Simulation summary

compound	symmetry	system	method	remark	result	measured
SrTiO3	R3c	-	r2SCAN	-	average volume per atom 12.0 Å3/atom	SrTiO3 (Pm-3m): volume 11.91 Å³/atom (diffraction)
AgSe	Fm-3m, no. 225	-	r2SCAN	-	mass per unit volume 7.56 g/cm³; cohesive energy (E_coh) 2.76 eV atom⁻¹; DOS(E_F) 0.529 per eV per atom	-
PdS6Cl2	Cmce, no. 64	-	vdW-DF3-opt2	-	magnetic moment per atom 0.00 μB per atom	-
KLiPt	P4/nmm, no. 129	-	HSE06	-	theoretical bandgap 1.24 eV	-
AgGaSnS4	I-4, no. 82	-	r²SCAN+rVV10	-	theoretical bandgap 1.92 eV	-
sodium lanthanum sulfide (NaLaS2)	C2, no. 5	-	r2SCAN	-	E_f -2.13 eV atom⁻¹	-
BaNiPoO6	P312, no. 149	(2-1-11) face, no spin	r²SCAN+rVV10	may be polar	specific surface energy 0.96 J m-2	-
NaAlS2	P63mc, no. 186	phosphorus at the sulfur position	the study of a defect (r²SCAN+rVV10, against HSE06's band edges, with one trapped carrier's self-interaction removed)	-	formation energy of the defect with the Fermi level at mid-gap, under growth conditions that favour it -0.13 eV	-
SiO2 (ATO framework) with 12 CF2 linkages	-	-	PBE perturbation theory for the electronic part and Born charges, with r²SCAN-D4 force constants	-	static relative permittivity 3.98	-
PaON	P4/nmm, no. 129	-	r²SCAN+D4	-	mass per unit volume 11.02 g/cm³; signed distance to the hull of all other phases (positive above) -188 meV per atom	-
CaBeO2	I-42d, no. 122	compare: mixture	PBEsol against the same mixture	-	E(compound) − E(competing-phase mixture) in PBEsol 174 meV per atom	-
MoRe2Se4	P-1, no. 2	hydrogen interstitial	the study of a defect (r²SCAN+rVV10, against HSE06's band edges)	-	formation energy of the defect with the Fermi level at mid-gap, under growth conditions that favour it 1.94 eV	-
CaRh2B2	Fddd, no. 70	(100) face	r²SCAN+rVV10	-	WF 3.94 eV	-
K on framework Al in siliceous CHA zeolite with 3 Ge	-	-	r²SCAN-D4	-	binding energy of N2 25.2 kJ/mol; binding energy of CO2 43.9 kJ/mol; limiting pore diameter 3.5 Å	-
UAl2	P63/mmc	-	r2SCAN	-	E_f -0.28 eV atom⁻¹	UAl2 (Fd-3m): formation enthalpy -22.3 kcal/mol, or -0.322 eV/atom
RbNbB2O6	P-1, no. 2	-	HSE06	-	theoretical bandgap 4.28 eV	-
10^20.64 cm⁻³ Nb-doped WSe2 from growth at 1100 °C and anion share 0.7	-	-	HSE06 with charged-cell correction	-	acceptor ionization energy 0.139 eV	-
LuNiSi	Pnma, no. 62	-	r2SCAN	-	E_f -0.87 eV atom⁻¹	-
CsKSi2H6	R-3m, no. 166	-	r²SCAN+U ΔSCF estimate, scaled to measurement (by force constants at a structure that a learned potential relaxed and DFT didn't)	-	estimated Eu²⁺ 5d–4f emission energy 2.19 eV	-
sodium ferrate (Na2FeO4)	Cmcm, no. 63	-	r²SCAN+U	-	maximum local moment m_max 1.40 μ_B; μ_0M 0.00 T; lowest energy among non-FM spin configurations, referenced to FM -3 meV per magnetic atom	-
Y2Ni2Sn	Immm	-	r2SCAN	-	average volume per atom 19.8 Å3/atom	-
Au/GaAs(110) interface with an interlayer of 2 atomic layers of Si	-	-	PBEsol	-	log10 of the density of states at midgap 13.86 per eV and cm²; interfacial separation energy 2.49 J m-2	-
gallium(III) sulfide (Ga2S3)	Cmc21, no. 36	(010) face	HSE06, with the vacuum from r²SCAN+rVV10	-	ionisation energy (IE) of the most stable crystal face calculated with HSE06 7.17 eV; electron affinity (EA) from the HSE06 hybrid functional 4.51 eV	-
Ba4Ac2Al9	R-3m, no. 166	-	r2SCAN	-	magnetic moment per atom 0.00 μB per atom	-